First-principles data

formula, symmetry, case, measured, functional, remark, result
trigonal GaIn3Se4, P3m1, -, -, PBE+D3(BJ), -, lattice constant a 3.963 Å; lattice constant c 16.60 Å
cubic Al3GaN4, P-43m, "neutral interstitial H atom, 32-atom cell", -, LDA, doubtful, net spin moment of the cell 0.173 μB; largest spin moment on one atom 0.011 μB
stishovite (SiO2), P4_2/mnm, "(001)-oriented surface, 6.7 Å film", SiO2 (amorphous): ionisation energy = 9.4 eV, HSE06, -, ionization potential 8.01 eV
cubic Al4ZnMgO8, F-43m, "neutral O-site vacancy (next to 3 Al and 1 Mg), 28-atom cell, from the pure elements", -, PBE+D4, doubtful: it includes the strain energy of another functional's geometry, formation energy 6.76 eV
BiSbTe3, -, sheet, -, HSE06@PBE, -, electron affinity 4.23 eV
Y2ScAlO6, R3, -, -, LDA, doubtful: it includes the strain energy of another functional's geometry, energy of mixing from YAlO3 and YScO3 in the R-3 structure 12.54 meV/atom
rhombohedral AlTiO3, R3c, "neutral Ti-on-Al antisite defect, 40-atom cell", -, PBEsol, -, density of states within about 0.4 eV of the Fermi level 0.418 states/eV per atom; spin polarisation near the Fermi level 44.77 %; net spin moment of the cell 3 μB; largest spin moment on one atom 0.611 μB
monoclinic In8Mg4SbAs3, Cm, -, -, PET-OMat-S (machine-learned potential), -, bulk modulus 31 GPa
wurtzite CdTe, -, -, "CdTe (P63mc): band gap = 1.47 eV (film, UV-Vis absorption)", GLLB-SC, -, calculated band gap 1.27 eV
cubic HgTe, F-43m, -, "shear modulus = 14.7 GPa, Young's modulus = 39.4 GPa (290 K, Hill average from single-crystal stiffnesses), C11 = 54.8 GPa (zincblende, 290 K), C12 = 35.8 GPa (zincblende, 300 K), C44 = 20.4 GPa (single crystal, 290 K), Poisson's ratio = 0.344 (isotropic average of measured elastic constants)", Stillinger-Weber (force field), -, shear modulus (Hill average) 14.42 GPa; Young's modulus (Hill average) 38.85 GPa; elastic constant C11 56.65 GPa; elastic constant C12 35.14 GPa; elastic constant C44 17.55 GPa; Poisson's ratio (Hill average) 0.347
orthorhombic ZrO2(100), Pca2_1, 10.5 Å film, -, PBEsol, -, mean distance to the nearest neighbour 2.029 Å; distance between the film's outermost nuclei 9.796 Å; shortest distance between two atoms 2.019 Å
SnSi2Ge3, Imm2, -, -, PBEsol, doubtful: the gap is so narrow that the bands may be inverted, electron effective mass 0.26 m_e
antifluorite Li2O, -, -, "formation enthalpy = -142.4 kcal/mol (fluorite type, 298 K)", PBE+D3(BJ), -, formation energy -2.02 eV/atom
WCr2Si6, C222, "(001) surface, 19.2 Å film", -, r2SCAN, doubtful: it includes the strain energy of another functional's geometry, surface energy 1.96 J/m2
tetragonal Ti2LaKO6, P4/mmm, "neutral Ti-site vacancy, 40-atom cell, from the pure elements", -, r2SCAN, doubtful: it includes the strain energy of another functional's geometry, formation energy 16.00 eV
AlN, Fm-3m, "(110) surface, 4.3 Å film", AlN (P63mc): work function = 4.7 eV, PBE+D3(BJ), -, work function 4.36 eV
orthorhombic Ni4CoSi10, Immm, "Ag incorporated on the Ni sublattice (site 2 of 2), 1 in 8", -, PBE, -, density of states within about 0.4 eV of the Fermi level 0.272 states/eV per atom
monoclinic Li2Rb2SeS, P2_1/m, "neutral Se self-interstitial, 24-atom cell, from the pure elements", -, r2SCAN, -, formation energy 0.99 eV
ZnSiP2, P3m1, -, -, r2SCAN, -, density of states within about 0.4 eV of the Fermi level 0.168 states/eV per atom
tetragonal IrLaGe3(100), I4mm, 4.4 Å film, -, PBEsol, -, surface energy 1.20 J/m2
trigonal AlSc2N3, P-3m1, "neutral Sc-site vacancy (site 3 of 3), 48-atom cell, from the pure elements", -, PBE, -, formation energy 9.27 eV
Al, Fm-3m, -, -, rev-vdW-DF2, -, density of states within about 0.4 eV of the Fermi level 0.395 states/eV per atom
monoclinic MoWTe4, Cm, -, -, r2SCAN, doubtful: it includes the strain energy of another functional's geometry, formation energy -0.19 eV/atom
HfZrS2Se2, P-3m1, "As substituting for Se, 1 in 8", -, vdW-DF, doubtful: it includes the strain energy of another functional's geometry, substitution energy 2.11 eV